DFT results

## ordered In0.25Ga0.75As (Pmm2, No. 25), +0.5% isotropic strain within the (010) plane
PBEsol results
V/N: 24.1 A^3/atom

## NbNi (P4/mmm, No. 123)
mBEEF results
V/N: 13.8 A^3/atom

## YAuS2 (P2/m, No. 10)
SevenNet-l3i5 (machine-learned potential) results
V/N: 24.3 A^3/atom

## HfNb3 (Fm-3m, No. 225)
vdW-DF-cx results
V/N: 18.4 A^3/atom

## CdBe3Se3Te (R3m, No. 160)
SevenNet-l3i5 (machine-learned potential) results
V/N: 22.0 A^3/atom

## Lu3HfPd4 (Cm, No. 8), -0.8% [001] uniaxial strain
PBEsol results
V/N: 19.6 A^3/atom

## lime (CaO)
MS2 results
V/N: 13.7 A^3/atom
observed: volume 13.97 Å³/atom (293 K, diffraction)

## YMoN3 (Ama2, No. 40), -0.75% isotropic strain within the (010) plane
r2SCAN results
V/N: 14.5 A^3/atom

## TiCo3 (R-3m, No. 166)
PBEsol results
V/N: 11.0 A^3/atom
observed: TiCo3 (Pm-3m): volume 11.38 Å³/atom (diffraction)

## ordered BeSn0.5Si0.5As2 (I-4, No. 82), -1.6% isotropic strain within the (110) plane
r2SCAN results
V/N: 20.1 A^3/atom

## NiAg2 (I4/mmm)
r2SCAN results
V/N: 14.9 A^3/atom

## InGa5Al2Sb8 (R3m)
r2SCAN results
V/N: 29.8 A^3/atom